Compound	Space group	Case	Method	Remark	Highest phonon wavenumber at q = 0 (without LO–TO splitting) [cm^-1]	experiment
Ir3LaGe2	P6/mmm, hexagonal	-	DFT-r2SCAN	without LO-TO splitting	267	-
ordered Ga0.25Al0.75N	P-43m, cubic	+1.6% biaxial strain in the (001) plane, other dimensions held	DFT-PBEsol	without LO-TO splitting	679	-
B1 indium phosphide	-	-	SevenNet-0 (machine-learned potential)	without LO-TO splitting	98	InP (zinc blende (B3), F-43m): highest zone-centre phonon = 306.9 cm⁻¹ (confocal micro-Raman)
B4PAsSb2	Pm	-	PET-OMat-S (machine-learned potential)	without LO-TO splitting	725	-
SrHg	Pm-3m	-	PBE+D3(BJ)	without LO-TO splitting	92	-
Al6P5As	R3, rhombohedral	-	SevenNet-0 (machine-learned potential)	without LO-TO splitting	393	-
hexagonal barium iodide	-	-	PBE+D3(BJ)	without LO-TO splitting	110	-
ordered Mg0.25Zn0.75S	P3m1, trigonal	+3% biaxial strain in the (0001) plane	DFT-PBE	doubtful; without LO-TO splitting	346	-